Computed values

We ran rev-vdW-DF2 on 2H-tungsten(IV) telluride (P6₃/mmc) (biaxial ε_∥ = +0.8%, (0001) plane) and found that its cell volume per atom is 25.8 Å³/atom.
In the lab, GeO2 (P42/mnm) shows a volume of 9.26 Å³/atom (diffraction). We ran MACE-MPA-0 (machine-learned potential) on germanium(IV) oxide (P6₃/mmc) and found that its cell volume per atom is 21.4 Å³/atom.